Relaxed structures from a DFT study of interstitial Fe in Ga2O3 (C2/m)

They can include metastable forms and reference structures, such as a clean host or a free molecule. Learned potentials proposed many of the starting structures, and made any amorphous part.

A periodic cell (FeGa32O48, charge +2, net moment 4 μB), relaxed in DD-RSH-CAM with forces of up to 0.16 eV/Å left:
81
Lattice="7.5168 1.5199 -5.6385 -6.1282 7.5993 -0.0024 4.7396 7.5993 5.6432" pbc="T T T"
O 3.422 6.099 -5.308
Ga 5.312 3.033 -4.668
Ga 5.266 6.097 -4.606
O 7.179 3.017 -4.291
O 1.068 7.568 -4.283
Ga 8.138 4.541 -3.993
Ga 2.081 6.056 -4.016
Ga 2.02 9.091 -4.018
O 4.894 1.518 -3.538
O 4.878 4.538 -3.501
O 4.985 7.621 -3.451
O 2.481 6.081 -2.224
O 8.671 7.514 -2.249
O 2.5 9.228 -2.205
Fe 4.077 10.628 -2.218
O 2.499 12.027 -2.189
O 2.592 3.065 -2.013
Ga -0.813 9.081 -1.767
Ga 5.3 4.608 -1.724
Ga -0.687 6.092 -1.677
Ga 5.441 7.624 -1.676
O 0.09 10.645 -1.466
O 0.275 4.565 -1.374
O 6.39 6.057 -1.429
O 0.28 7.636 -1.442
O 6.479 9.103 -1.36
O 6.459 12.124 -1.354
Ga 2.185 7.606 -1.063
Ga 8.394 9.036 -1.15
Ga 2.161 1.492 -0.964
Ga 2.154 4.611 -0.961
Ga 8.302 6.046 -1.05
Ga 1.809 10.627 -0.884
O -2.078 9.075 -0.455
O 4.054 4.61 -0.355
O -2.058 6.082 -0.41
O 4.063 7.663 -0.393
O 10.199 9.118 -0.409
Ga 6.077 10.606 -0.391
O 4.076 13.606 -0.38
O 4.196 10.63 -0.243
O 8.175 7.551 0.322
O 8.016 10.636 0.331
O 1.991 12.13 0.343
O 2.005 3.047 0.417
O 2.035 6.102 0.358
O -4.131 7.588 0.357
O 1.97 9.155 0.357
Ga -2.162 7.566 0.946
Ga 3.931 6.089 1.046
Ga -2.173 10.669 0.961
Ga 3.909 15.167 0.997
Ga 3.851 9.132 1.078
Ga 3.885 12.15 1.08
O 5.836 6.143 1.319
O -0.269 7.555 1.31
O 5.924 9.27 1.295
O -0.263 10.672 1.27
O 5.916 12.042 1.313
O -0.338 4.534 1.36
Ga 0.674 6.041 1.627
Ga 6.826 7.653 1.617
Ga 0.634 12.209 1.647
Ga 0.579 9.112 1.689
Ga 7.028 10.661 1.929
O -2.37 9.114 1.971
O 3.65 4.55 2.196
O 3.636 7.622 2.185
O 3.577 10.645 2.225
O 3.621 13.66 2.183
O 1.143 9.106 3.422
O 1.124 12.198 3.395
O 1.064 15.229 3.405
Ga 4.07 7.591 3.966
Ga 4.04 10.642 3.992
Ga -2.073 12.106 3.974
O 5.018 9.128 4.264
O -1.127 13.654 4.265
Ga 0.856 10.691 4.511
Ga 0.779 13.698 4.567
O 2.665 10.616 5.256

A periodic cell (FeGa32O48, charge +1, net moment 3 μB), relaxed in DD-RSH-CAM with forces of up to 0.12 eV/Å left:
81
Lattice="7.5168 1.5199 -5.6385 -6.1282 7.5993 -0.0024 4.7396 7.5993 5.6432" pbc="T T T"
O 3.434 6.108 -5.271
Ga 5.259 3.038 -4.618
Ga 5.294 6.097 -4.605
O 7.142 3.032 -4.335
O 1.067 7.562 -4.305
Ga 1.975 9.099 -4.07
Ga 2.082 6.068 -3.992
O 4.974 1.499 -3.479
O 4.973 4.574 -3.464
O 5.009 7.636 -3.453
Fe 3.66 10.624 -2.803
O 2.524 3.046 -2.188
O 2.502 6.094 -2.212
O 8.66 7.562 -2.212
O 2.397 9.181 -2.213
O 2.4 12.083 -2.212
Ga 5.398 4.583 -1.697
Ga -0.687 6.07 -1.688
Ga 5.427 7.606 -1.672
Ga -0.734 9.093 -1.715
O 0.282 4.555 -1.367
O 6.401 6.079 -1.386
O 0.279 7.6 -1.398
O 0.186 10.636 -1.376
Ga 5.614 10.64 -1.45
O 6.474 9.071 -1.322
O 6.469 12.21 -1.32
Ga 2.185 4.571 -1.054
Ga 2.183 1.521 -1.047
Ga 8.305 6.076 -1.037
Ga 2.179 7.592 -1.038
Ga 8.366 9.086 -1.048
Ga 1.973 10.636 -0.813
O 4.077 4.578 -0.387
O -2.039 6.086 -0.397
O 4.064 7.628 -0.394
O -2.049 9.11 -0.404
O 10.205 9.101 -0.391
O 4.064 13.641 -0.397
O 4.066 10.637 -0.312
O 2.04 3.037 0.374
O 2.051 6.075 0.354
O -4.095 7.601 0.365
O 8.167 7.571 0.362
O 2.002 9.118 0.385
O 8.154 10.639 0.368
O 2.009 12.168 0.38
Ga -2.118 7.552 0.938
Ga -2.121 10.694 0.937
Ga 3.927 6.092 1.035
Ga 3.905 15.17 1.018
Ga 3.927 9.126 1.056
Ga 3.935 12.148 1.052
O -0.315 4.58 1.348
O -0.24 7.568 1.32
O -0.234 10.671 1.311
O 5.829 6.104 1.355
O 5.842 9.133 1.367
O 5.846 12.147 1.369
Ga 0.591 3.039 1.574
Ga 0.722 6.061 1.653
Ga 6.818 7.615 1.655
Ga 0.647 9.114 1.692
Ga 6.831 10.639 1.688
Ga 0.678 12.202 1.694
O -2.185 9.126 2.135
O 3.64 4.543 2.181
O 3.598 7.606 2.186
O 3.588 10.638 2.212
O 3.604 13.661 2.185
O 1.132 12.182 3.447
O 1.113 15.207 3.433
O 1.087 9.117 3.455
Ga 4.04 7.603 3.96
Ga 4.038 10.639 3.977
Ga -2.092 12.162 3.966
O 5.016 9.12 4.267
O -1.119 13.683 4.262
Ga 0.844 10.665 4.604
Ga 0.789 13.691 4.59
O 2.688 10.651 5.264

A periodic cell (FeGa32O48, net moment 2 μB), relaxed in DD-RSH-CAM with forces of up to 0.19 eV/Å left:
81
Lattice="7.5168 1.5199 -5.6385 -6.1282 7.5993 -0.0024 4.7396 7.5993 5.6432" pbc="T T T"
O 3.433 6.106 -5.272
Ga 5.262 3.038 -4.616
Ga 5.295 6.097 -4.607
O 7.146 3.032 -4.33
O 1.07 7.567 -4.307
Ga 1.989 9.103 -4.059
Ga 2.082 6.069 -3.99
O 4.973 1.498 -3.478
O 4.973 4.575 -3.464
O 5.008 7.637 -3.454
Fe 3.655 10.64 -2.783
O 2.527 3.042 -2.191
O 2.506 6.087 -2.211
O 8.659 7.569 -2.213
O 2.396 9.161 -2.207
O 2.39 12.108 -2.204
Ga 5.399 4.585 -1.697
Ga -0.691 6.065 -1.688
Ga 5.421 7.607 -1.672
Ga -0.731 9.09 -1.715
Ga 5.595 10.642 -1.477
O 0.284 4.552 -1.37
O 6.398 6.083 -1.383
O 0.278 7.596 -1.396
O 0.19 10.635 -1.377
O 6.465 9.077 -1.328
O 6.462 12.208 -1.327
Ga 2.187 1.52 -1.052
Ga 2.188 4.565 -1.056
Ga 8.305 6.081 -1.039
Ga 2.18 7.586 -1.041
Ga 8.362 9.091 -1.049
Ga 1.978 10.636 -0.812
O 4.08 4.579 -0.385
O -2.038 6.084 -0.394
O 4.064 7.626 -0.389
O -2.046 9.111 -0.404
O 10.204 9.1 -0.389
O 4.065 13.643 -0.395
O 4.064 10.637 -0.307
O 2.046 3.042 0.367
O 2.051 6.077 0.352
O -4.089 7.6 0.363
O 8.165 7.569 0.359
O 2.001 9.119 0.386
O 8.154 10.639 0.365
O 2.007 12.164 0.382
Ga -2.121 7.555 0.941
Ga -2.121 10.691 0.937
Ga 3.924 6.091 1.034
Ga 3.907 15.171 1.017
Ga 3.926 9.124 1.055
Ga 3.935 12.147 1.051
O -0.314 4.577 1.344
O -0.242 7.568 1.319
O -0.234 10.671 1.312
O 5.826 6.102 1.358
O 5.839 9.13 1.369
O 5.843 12.147 1.37
Ga 0.603 3.037 1.579
Ga 0.723 6.06 1.653
Ga 6.82 7.613 1.655
Ga 0.649 9.113 1.692
Ga 6.83 10.638 1.683
Ga 0.68 12.202 1.697
O -2.186 9.125 2.126
O 3.638 4.54 2.18
O 3.596 7.604 2.186
O 3.587 10.636 2.211
O 3.604 13.661 2.184
O 1.118 15.206 3.434
O 1.088 9.12 3.454
O 1.134 12.183 3.45
Ga 4.037 7.603 3.962
Ga 4.036 10.637 3.977
Ga -2.095 12.165 3.966
O 5.019 9.12 4.268
O -1.116 13.684 4.26
Ga 0.84 10.665 4.606
Ga 0.791 13.693 4.594
O 2.688 10.651 5.265

A periodic cell (FeGa32O48, net moment 4 μB), relaxed in DD-RSH-CAM with forces of up to 0.16 eV/Å left:
81
Lattice="7.5168 1.5199 -5.6385 -6.1282 7.5993 -0.0024 4.7396 7.5993 5.6432" pbc="T T T"
O 3.434 6.106 -5.273
Ga 5.257 3.037 -4.618
Ga 5.295 6.096 -4.606
O 7.134 3.032 -4.339
O 1.069 7.568 -4.305
Ga 1.985 9.105 -4.064
Ga 2.084 6.072 -3.993
O 4.969 1.498 -3.48
O 4.968 4.574 -3.465
O 5.006 7.633 -3.453
Fe 3.648 10.637 -2.795
O 2.53 3.043 -2.195
O 2.502 6.091 -2.213
O 8.664 7.565 -2.213
O 2.394 9.174 -2.2
O 2.39 12.094 -2.2
Ga 5.397 4.586 -1.699
Ga -0.69 6.068 -1.688
Ga 5.417 7.608 -1.67
Ga -0.736 9.093 -1.717
Ga 5.621 10.64 -1.451
O 0.283 4.554 -1.373
O 6.398 6.084 -1.384
O 0.274 7.599 -1.398
O 0.184 10.637 -1.377
O 6.478 9.067 -1.321
O 6.473 12.213 -1.321
Ga 2.188 1.52 -1.053
Ga 2.188 4.568 -1.058
Ga 8.304 6.079 -1.036
Ga 2.175 7.589 -1.036
Ga 8.368 9.087 -1.048
Ga 1.974 10.636 -0.811
O 4.08 4.583 -0.387
O -2.038 6.079 -0.396
O 4.062 7.629 -0.384
O -2.046 9.109 -0.4
O 10.206 9.101 -0.391
O 4.066 13.644 -0.391
O 4.066 10.637 -0.315
O 2.044 3.042 0.357
O 2.052 6.074 0.351
O -4.091 7.599 0.354
O 8.167 7.572 0.36
O 1.999 9.117 0.39
O 8.153 10.637 0.365
O 2.009 12.17 0.385
Ga -2.122 7.548 0.94
Ga -2.122 10.694 0.935
Ga 3.927 6.092 1.034
Ga 3.908 15.173 1.017
Ga 3.921 9.125 1.059
Ga 3.933 12.149 1.051
O -0.315 4.575 1.347
O -0.242 7.561 1.32
O -0.234 10.673 1.31
O 5.83 6.104 1.359
O 5.839 9.134 1.366
O 5.845 12.15 1.368
Ga 0.599 3.034 1.573
Ga 0.725 6.055 1.653
Ga 6.819 7.617 1.652
Ga 0.64 9.111 1.694
Ga 6.83 10.641 1.684
Ga 0.681 12.202 1.697
O -2.182 9.124 2.14
O 3.639 4.543 2.18
O 3.597 7.604 2.189
O 3.588 10.64 2.213
O 3.605 13.663 2.184
O 1.118 15.206 3.428
O 1.087 9.118 3.455
O 1.136 12.183 3.45
Ga 4.042 7.601 3.962
Ga 4.039 10.637 3.978
Ga -2.097 12.162 3.967
O 5.02 9.119 4.264
O -1.117 13.681 4.259
Ga 0.845 10.665 4.606
Ga 0.791 13.693 4.592
O 2.688 10.651 5.263

A periodic cell (FeGa32O48, charge +4, net moment 4 μB), relaxed in DD-RSH-CAM with forces of up to 0.18 eV/Å left:
81
Lattice="7.5168 1.5199 -5.6385 -6.1282 7.5993 -0.0024 4.7396 7.5993 5.6432" pbc="T T T"
O 3.42 6.069 -5.277
Ga 5.352 3.061 -4.664
Ga 5.314 6.062 -4.587
O 7.249 3.055 -4.289
O 1.117 7.576 -4.286
Ga 2.069 6.054 -3.992
Ga 8.149 4.607 -3.933
Ga 2.011 9.108 -3.907
O 5.066 1.523 -3.537
O 5.039 4.518 -3.421
O 4.941 7.557 -3.422
Ga 4.001 1.488 -2.159
O 2.651 2.866 -2.183
O 2.548 6.028 -2.225
O 8.606 7.63 -2.213
O 2.524 9.149 -2.162
O 2.505 12.174 -2.187
Ga 5.49 7.57 -1.694
Ga 5.525 10.658 -1.742
Ga 5.377 4.587 -1.645
Ga -0.653 6.139 -1.638
O 0.315 4.56 -1.421
O 6.417 12.188 -1.372
O 6.414 6.051 -1.331
O 0.34 7.634 -1.297
O 6.386 9.111 -1.313
O 0.277 10.635 -1.197
Ga 8.335 6.104 -1.058
Ga 2.242 7.548 -1.134
Ga 2.18 4.597 -0.997
Ga 8.293 9.089 -0.987
Ga 2.331 10.692 -1.043
Ga 1.87 1.519 -0.734
O 4.027 4.567 -0.377
O -2.069 6.088 -0.392
O 4.117 7.596 -0.38
O 10.211 9.105 -0.388
O 4.168 10.634 -0.377
O 4.106 13.685 -0.375
O -1.987 9.101 -0.344
Fe -0.018 8.968 0.037
O 1.966 9.136 0.336
O 1.993 3.056 0.382
O 2.046 6.106 0.379
O -4.141 7.603 0.394
O 8.187 7.569 0.366
O 8.177 10.652 0.395
O 2.084 12.137 0.388
Ga 4.275 9.115 0.754
Ga 3.9 6.063 1.016
Ga 3.918 12.222 1.04
Ga 3.978 15.17 0.995
Ga -2.276 7.538 1.117
Ga -2.244 10.689 1.088
O -0.314 10.652 1.067
O -0.304 4.6 1.349
O -0.369 7.631 1.331
O 5.797 6.083 1.408
O 5.947 9.094 1.432
O 5.802 12.116 1.431
Ga 0.644 6.143 1.647
Ga 6.861 7.525 1.643
Ga 0.654 12.116 1.616
Ga 6.855 10.66 1.667
O 3.609 4.597 2.213
O 3.48 7.767 2.19
O -2.553 9.141 2.171
Ga 2.119 9.137 2.155
O 3.481 10.49 2.204
O 3.63 13.699 2.225
O 1.102 12.132 3.396
O 1.261 15.331 3.435
O 1.073 9.126 3.547
Ga 4.023 7.58 3.985
Ga 4.006 10.704 3.999
Ga -2.057 12.19 3.982
O 4.929 9.143 4.235
O -1.05 13.725 4.205
Ga 0.841 13.624 4.602
Ga 0.771 10.67 4.65
O 2.686 10.664 5.282

A periodic cell (FeGa32O48, charge +5, net moment 7 μB), relaxed in HSE06 with forces of up to 0.11 eV/Å left:
81
Lattice="7.5168 1.5199 -5.6385 -6.1282 7.5993 -0.0024 4.7396 7.5993 5.6432" pbc="T T T"
O 3.397 6.078 -5.286
Ga 5.336 3.061 -4.661
Ga 5.286 6.057 -4.583
O 7.231 3.053 -4.302
O 1.076 7.568 -4.246
Ga 2.059 6.058 -3.996
Ga 8.127 4.599 -3.942
Ga 1.98 9.102 -3.913
O 5.091 1.521 -3.498
O 4.989 4.52 -3.424
O 4.931 7.581 -3.447
Ga 3.983 1.52 -2.153
O 2.626 2.896 -2.188
O 2.556 6.035 -2.229
O 8.643 7.638 -2.224
O 2.5 9.118 -2.165
O 2.568 12.184 -2.218
Ga 5.398 4.562 -1.655
Ga -0.735 6.068 -1.653
Ga 5.494 7.56 -1.72
Ga 5.519 10.658 -1.747
O 0.299 4.549 -1.434
O 6.428 6.045 -1.359
O 6.39 9.104 -1.357
O 6.415 12.198 -1.412
Ga 8.335 6.102 -1.063
O 0.293 7.55 -1.133
Ga 2.296 7.534 -1.105
O 0.301 10.678 -1.138
Ga 2.307 10.704 -1.085
Ga 2.184 4.575 -1.037
Ga 8.279 9.098 -0.99
Ga 1.8 1.51 -0.774
O 4.046 4.535 -0.37
O -2.101 6.104 -0.385
O 4.142 7.58 -0.384
O 10.187 9.115 -0.382
O 4.158 10.643 -0.402
O 4.095 13.692 -0.367
O -1.963 9.119 -0.336
Fe 0 9.12 -0.028
O 2.069 6.08 0.349
O 1.984 9.119 0.312
O 1.963 3.039 0.36
O -4.182 7.606 0.374
O 8.168 7.585 0.361
O 8.16 10.651 0.376
O 2.081 12.157 0.363
Ga 4.259 9.125 0.734
Ga 3.922 6.054 1.012
Ga 3.912 12.217 1.026
Ga 3.947 15.174 0.995
Ga -2.325 7.54 1.05
O -0.291 7.573 1.14
Ga -2.317 10.695 1.072
O -0.285 10.675 1.136
O -0.32 4.598 1.337
O 5.801 6.087 1.417
O 5.927 9.11 1.427
O 5.782 12.128 1.421
Ga 0.73 6.066 1.644
Ga 6.848 7.55 1.646
Ga 0.727 12.181 1.641
Ga 6.838 10.676 1.654
O -2.495 9.117 2.137
Ga 2.104 9.125 2.138
O 3.552 4.594 2.205
O 3.453 7.741 2.169
O 3.449 10.51 2.178
O 3.558 13.701 2.227
O 1.158 12.148 3.408
O 1.237 15.35 3.449
O 1 9.123 3.485
Ga 3.979 7.559 3.967
Ga 3.971 10.703 3.976
Ga -2.09 12.185 3.974
O 4.876 9.133 4.19
O -1.076 13.717 4.2
Ga 0.761 10.67 4.639
Ga 0.798 13.629 4.603
O 2.665 10.661 5.275

A periodic cell (FeGa32O48, charge +4, net moment 6 μB), relaxed in HSE06 with forces of up to 0.14 eV/Å left:
81
Lattice="7.5168 1.5199 -5.6385 -6.1282 7.5993 -0.0024 4.7396 7.5993 5.6432" pbc="T T T"
O 3.414 6.07 -5.29
Ga 5.351 3.062 -4.665
Ga 5.304 6.063 -4.583
O 7.247 3.063 -4.282
O 1.113 7.571 -4.283
Ga 2.077 6.052 -3.991
Ga 8.148 4.617 -3.926
Ga 2.006 9.108 -3.904
O 5.083 1.524 -3.534
O 5.001 4.517 -3.423
O 4.901 7.556 -3.42
O 2.671 2.879 -2.177
O 2.584 6.024 -2.229
O 8.643 7.636 -2.215
O 2.561 9.146 -2.17
O 2.55 12.179 -2.193
Ga 4.029 1.496 -2.142
Ga 5.485 7.554 -1.699
Ga 5.51 10.656 -1.738
Ga 5.392 4.552 -1.646
Ga -0.665 6.13 -1.646
O 0.323 4.565 -1.429
O 6.421 12.189 -1.394
O 6.425 6.038 -1.342
O 0.337 7.632 -1.324
O 6.381 9.103 -1.317
Ga 8.341 6.104 -1.064
Ga 2.251 7.548 -1.147
O 0.264 10.631 -1.145
Ga 2.294 10.691 -1.053
Ga 2.187 4.597 -1.002
Ga 8.29 9.094 -0.988
Ga 1.871 1.521 -0.736
O 4.039 4.56 -0.363
O -2.061 6.088 -0.379
O 4.124 7.587 -0.377
O 10.216 9.109 -0.39
O 4.158 10.641 -0.377
O 4.112 13.686 -0.365
O -1.999 9.104 -0.317
Fe -0.013 8.949 0.025
O 1.967 9.127 0.322
O 1.979 3.066 0.377
O 2.037 6.111 0.367
O -4.151 7.599 0.389
O 8.181 7.572 0.36
O 8.17 10.649 0.39
O 2.078 12.147 0.382
Ga 4.279 9.117 0.748
Ga 3.897 6.067 1.018
Ga 3.917 12.215 1.04
Ga 3.976 15.172 0.995
Ga -2.289 7.541 1.125
O -0.3 10.647 1.095
Ga -2.272 10.692 1.091
O -0.314 4.608 1.356
O 5.795 6.083 1.415
O -0.372 7.639 1.351
O 5.946 9.095 1.45
O 5.8 12.118 1.434
Ga 0.683 12.142 1.627
Ga 0.653 6.146 1.65
Ga 6.867 7.527 1.652
Ga 6.861 10.663 1.676
Ga 2.111 9.134 2.144
O 3.577 4.6 2.215
O 3.471 7.755 2.185
O -2.586 9.147 2.176
O 3.47 10.502 2.198
O 3.59 13.697 2.222
O 1.142 12.132 3.399
O 1.286 15.318 3.44
O 1.052 9.127 3.532
Ga 4.024 7.575 3.979
Ga 4.007 10.709 3.991
Ga -2.065 12.191 3.981
O 4.934 9.143 4.215
O -1.042 13.72 4.195
Ga 0.772 10.666 4.648
Ga 0.846 13.63 4.598
O 2.692 10.664 5.281

A periodic cell (FeGa32O48, charge +2, net moment 4 μB), relaxed in HSE06 with forces of up to 0.10 eV/Å left:
81
Lattice="7.5168 1.5199 -5.6385 -6.1282 7.5993 -0.0024 4.7396 7.5993 5.6432" pbc="T T T"
O 3.393 6.087 -5.231
Ga 5.351 3.005 -4.679
Ga 5.342 6.112 -4.669
O 7.243 2.994 -4.315
O 1.044 7.573 -4.275
Ga 2.014 6.059 -3.993
Ga 2.068 9.077 -4.01
Ga 8.106 4.551 -3.946
O 5.134 4.556 -3.633
O 4.946 1.538 -3.45
O 5 7.589 -3.445
O 2.587 9.026 -2.257
O 2.51 3.144 -2.202
Fe 4.075 4.55 -2.198
O 2.51 5.952 -2.189
O 8.686 7.644 -2.248
O 2.572 12.147 -2.223
Ga -0.839 6.134 -1.734
Ga 5.433 7.543 -1.67
Ga -0.695 9.149 -1.682
Ga 5.457 10.628 -1.675
O 0.084 4.568 -1.482
O 6.471 6.047 -1.387
O 0.264 7.58 -1.443
O 6.396 9.09 -1.384
O 0.364 10.621 -1.396
O 6.419 12.166 -1.391
Ga 2.279 10.554 -1.165
Ga 2.189 1.527 -1.065
Ga 8.385 6.134 -1.138
Ga 2.176 7.566 -1.054
Ga 8.303 9.139 -1.077
Ga 1.802 4.548 -0.885
Ga 6.075 4.527 -0.42
O 4.081 7.524 -0.37
O 10.206 9.121 -0.39
O -2.058 9.185 -0.385
O 4.08 10.636 -0.402
O 4.064 13.653 -0.375
O -2.067 6.134 -0.348
O 4.186 4.553 -0.238
O 1.987 6.053 0.34
O -4.1 7.624 0.347
O 8.154 7.622 0.324
O 2.041 9.072 0.308
O 1.892 12.154 0.31
O 1.965 3.073 0.356
O 8.124 10.624 0.36
Ga 3.903 9.088 1.001
Ga 3.918 12.151 0.978
Ga 3.87 15.211 1.038
Ga 3.88 6.076 1.093
Ga -2.206 7.613 1.051
Ga -2.28 10.648 1.086
O -0.266 4.594 1.282
O 5.905 5.972 1.319
O -0.3 7.667 1.326
O -0.216 10.781 1.296
O 5.8 9.088 1.369
O 5.787 12.134 1.356
Ga 6.825 7.578 1.629
Ga 0.707 9.174 1.617
Ga 6.766 10.609 1.63
Ga 0.64 6.136 1.651
Ga 0.904 12.182 1.913
O 3.464 10.637 2.105
O 3.448 13.654 2.137
O 3.544 4.566 2.229
O 3.583 7.59 2.194
O -2.532 9.137 2.192
O 1.102 9.152 3.404
O 1.126 15.201 3.417
O 1.247 12.181 3.618
Ga 3.915 10.598 3.874
Ga 4.048 7.611 3.97
Ga -2.091 12.16 3.988
O 5.023 9.157 4.196
O -1.105 13.682 4.253
Ga 0.782 10.612 4.676
Ga 0.771 13.726 4.674
O 2.672 10.595 5.211

A periodic cell (FeGa32O48, charge +5, net moment 3 μB), relaxed in DD-RSH-CAM with forces of up to 0.18 eV/Å left:
81
Lattice="7.5168 1.5199 -5.6385 -6.1282 7.5993 -0.0024 4.7396 7.5993 5.6432" pbc="T T T"
O 3.405 6.088 -5.269
Ga 5.326 3.062 -4.657
Ga 5.294 6.055 -4.568
O 7.224 3.037 -4.324
O 1.073 7.566 -4.272
Ga 8.109 4.578 -3.952
Ga 2.047 6.057 -3.995
Ga 1.961 9.095 -3.907
O 5.028 1.521 -3.528
O 4.982 7.589 -3.451
O 5.034 4.522 -3.419
O 2.609 2.886 -2.191
O 2.55 6.015 -2.235
O 8.614 7.637 -2.211
O 2.535 9.111 -2.186
O 2.545 12.197 -2.232
Ga 3.963 1.532 -2.149
Ga 5.494 7.556 -1.711
Ga 5.507 10.658 -1.737
Ga 5.458 4.515 -1.643
Ga -0.683 6.11 -1.644
O 0.297 4.546 -1.435
O 6.387 9.109 -1.361
O 6.413 12.193 -1.41
O 6.422 6.044 -1.349
O 0.35 7.55 -1.169
O 0.35 10.659 -1.181
Ga 8.324 6.1 -1.055
Ga 2.278 7.524 -1.135
Ga 2.282 10.704 -1.121
Ga 2.189 4.567 -1.046
Ga 8.277 9.102 -0.977
Ga 1.76 1.499 -0.797
O 4.065 4.494 -0.366
O -2.089 6.144 -0.385
O 4.126 7.575 -0.392
O 10.172 9.113 -0.385
O 4.13 10.641 -0.413
O 4.088 13.696 -0.378
O -1.908 9.124 -0.33
Fe 0.046 9.112 -0.158
O 1.956 3.011 0.35
O 1.979 9.114 0.324
O 2.088 6.048 0.36
O -4.189 7.615 0.371
O 8.157 7.585 0.366
O 8.15 10.662 0.382
O 2.08 12.176 0.378
Ga 4.228 9.123 0.718
Ga 3.935 6.041 0.995
Ga -2.359 7.546 1.046
Ga 3.908 12.226 1.016
Ga 3.937 15.172 0.999
Ga -2.355 10.684 1.063
O -0.305 4.592 1.325
O -0.272 7.604 1.258
O -0.272 10.653 1.274
O 5.811 6.101 1.421
O 5.902 9.123 1.404
O 5.778 12.13 1.409
Ga 6.832 7.581 1.641
Ga 6.822 10.676 1.645
Ga 0.769 6.022 1.656
Ga 0.763 12.231 1.668
O -2.473 9.117 2.135
Ga 2.111 9.125 2.144
O 3.589 4.585 2.198
O 3.446 7.744 2.171
O 3.438 10.506 2.18
O 3.589 13.696 2.228
O 1.131 12.163 3.437
O 1.028 9.128 3.509
O 1.215 15.386 3.451
Ga 3.961 7.558 3.968
Ga 3.953 10.715 3.976
Ga -2.085 12.184 3.975
O 4.841 9.137 4.19
O -1.084 13.722 4.199
Ga 0.794 13.632 4.631
Ga 0.759 10.671 4.658
O 2.654 10.674 5.28

A periodic cell (FeGa32O48, charge +5, net moment 7 μB), relaxed in DD-RSH-CAM:
81
Lattice="7.5168 1.5199 -5.6385 -6.1282 7.5993 -0.0024 4.7396 7.5993 5.6432" pbc="T T T"
O 3.399 6.083 -5.27
Ga 5.323 3.061 -4.656
Ga 5.292 6.057 -4.572
O 7.22 3.038 -4.318
O 1.071 7.569 -4.267
Ga 2.045 6.061 -3.994
Ga 8.103 4.58 -3.948
Ga 1.96 9.097 -3.903
O 5.029 1.521 -3.524
O 4.971 7.587 -3.453
O 5.034 4.522 -3.419
Ga 3.959 1.531 -2.151
O 2.608 2.888 -2.194
O 2.538 6.022 -2.231
O 8.619 7.636 -2.21
O 2.516 9.112 -2.175
O 2.54 12.192 -2.227
Ga 5.495 7.556 -1.716
Ga 5.507 10.657 -1.74
Ga 5.449 4.526 -1.643
Ga -0.693 6.104 -1.642
O 0.297 4.548 -1.431
O 6.424 6.047 -1.351
O 6.389 9.108 -1.366
O 6.414 12.19 -1.409
Ga 8.327 6.101 -1.055
O 0.337 7.544 -1.138
Ga 2.277 7.525 -1.123
O 0.342 10.676 -1.147
Ga 2.282 10.705 -1.106
Ga 2.186 4.571 -1.043
Ga 8.277 9.102 -0.981
Ga 1.771 1.501 -0.79
O 4.055 4.504 -0.373
O -2.099 6.132 -0.391
O 4.13 7.575 -0.393
O 10.175 9.112 -0.384
O 4.136 10.642 -0.415
O 4.091 13.697 -0.378
O -1.93 9.123 -0.337
Fe 0.037 9.117 -0.12
O 1.99 9.118 0.331
O 1.953 3.015 0.356
O 2.092 6.05 0.365
O -4.19 7.614 0.375
O 8.16 7.586 0.365
O 8.153 10.66 0.379
O 2.091 12.178 0.382
Ga 4.234 9.124 0.714
Ga 3.937 6.038 0.997
Ga -2.357 7.543 1.039
Ga 3.916 12.23 1.018
Ga 3.937 15.175 0.997
Ga -2.354 10.686 1.057
O -0.279 7.569 1.187
O -0.277 10.679 1.194
O -0.307 4.595 1.329
O 5.814 6.098 1.419
O 5.906 9.123 1.399
O 5.782 12.131 1.41
Ga 6.834 7.579 1.639
Ga 6.824 10.676 1.644
Ga 0.769 6.024 1.659
Ga 0.766 12.228 1.666
O -2.457 9.116 2.129
O 3.585 4.583 2.198
O 3.456 7.74 2.175
Ga 2.133 9.124 2.153
O 3.449 10.507 2.184
O 3.591 13.7 2.23
O 1.128 12.157 3.433
O 1.214 15.382 3.448
O 1.026 9.127 3.498
Ga 3.968 7.556 3.974
Ga 3.962 10.712 3.982
Ga -2.083 12.181 3.973
O 4.85 9.135 4.195
O -1.081 13.718 4.2
Ga 0.793 13.627 4.628
Ga 0.758 10.667 4.654
O 2.656 10.674 5.279
